Compound; Symmetry; System; Functional; Calculated band gap [eV]; measured
V2Ni3; Cmcm; (001) face, 4.1-Å-thick slab; DFT-r2SCAN; 0.00; -
CdZn4Te5; Cm; (010) face, 8.7-Å-thick slab; DFT-HSE06; 2.55; -
Sr5N2Se2; C2/m; -; DFT-PBEsol; 0.66; -
MgYAlGe2; P3m1; (11-20) face, 4.2-Å-thick slab; HISS; 1.16; -
MnPdTe4; P2/m; -; DFT-r2SCAN; 0.00; -
L10 FeNi; P4/mmm; (110) surface, 8.7 Å film; PBEsol+SOC; 0.00; -
Ga2Te5; I4/m; (101) surface, 15.4 Å film; N12-SX; 1.47; Ga2Te5 (I4/m): smallest direct gap = 1.36 eV (film, optical absorption corrected for scattering)
Au5CuSn6; P-31m; -; r2SCAN+SOC; 0.00; -
ScAu2Zn2Ga; P-3m1; (11-20) face, 4.5-Å-thick slab; DFT-HSE06; 0.00; -
SnGe2; I41/amd; (001) face, d_slab = 18.0 Å, hydrogen termination; mBEEF; 0.20; -
Ni2GeSi; P21/m; -; DFT-r2SCAN; 0.00; -
LaYCu2Si2; P-3m1; (11-20) face, 6.2-Å-thick slab; HSE12s+SOC; 0.00; -
Cs3KTa3BiO12; R-3m; -; DFT-HSE06; 1.03; -
Lu2O3; R-3c; (0001) surface, 9.8 Å film; DFT-PBEsol; 2.01; bulk Lu2O3 (Ia-3): band gap = 5.5 eV (optical edge)
Rh2Ge; -; (100)-oriented slab, roughly 11 Å in thickness, outermost Rh sites occupied by Ir; HSEsol; 0.00; -
Rh5Zn; -; (101)-oriented slab, around 10 Å thick, {331} surface in the parent cubic setting, substitutional Co on the outermost Rh sites; DFT-HSE06; 0.00; -